K5PS4Cl2 in Amm2 by PET-MAD-S 1.6 (machine-learned potential) => shear modulus (VRH average) 6.44 GPa, modulus of elasticity (Hill average) 17.01 GPa, VRH Poisson's ratio 0.321, polycrystalline longitudinal elastic wave velocity v$_l$ 3.555 km/s, transverse elastic wave velocity in the polycrystal 1.826 km/s, θ$_D$^el 194.9 K
orthorhombic AlAsInSb in Pmm2, orthorhombic by LDA (remark: doubtful: the gap is so narrow that the bands may be crossed or inverted) => calculated direct gap E$_g$,dir 0.085 eV
rhombohedral ordered Mg$_{0.6}$Zn$_{0.4}$O in R$\bar{3}$m, rhombohedral, ε_[0001] = +3%, uniaxial by SevenNet-l3i5 (machine-learned potential) => V/N 10.0 A^3/atom
zinc-blende SiGe in F-43m, -1.6% biaxial strain in the (110) plane by Tersoff (force field) => min. optical phonon freq. at Γ (imag. as negative) 451.6 cm-1
zinc-blende indium mononitride, (111) in-plane biaxial strain of +3%, no out-of-plane cell relaxation by PBE => strain energy per atom 23.82 meV/atom, mean biaxial stress (tension positive) 7.812 GPa
monoclinic dilithium cuprate (Li$_2$CuO$_2$) in C2/c, monoclinic, ε_[100] = -1.5%, uniaxial by PBEsol => N(E) within ~0.2 eV of E$_F$ 0.684 states/eV per atom, strain energy per atom 0.821 meV/atom, σ$_{uniaxial}$ (tensile > 0) -1.717 GPa
α-tungstic oxide in P4/nmm, tetragonal by PBE (remark: without LO-TO splitting) => highest Γ-point phonon frequency 1011 cm-1
Ag in Fm-3m, at 6 GPa by EAM (force field) => V/N 16.3 A^3/atom [expt.: Ag (Fm-3m) at ambient pressure: volume 17.06 Å³/atom (diffraction)]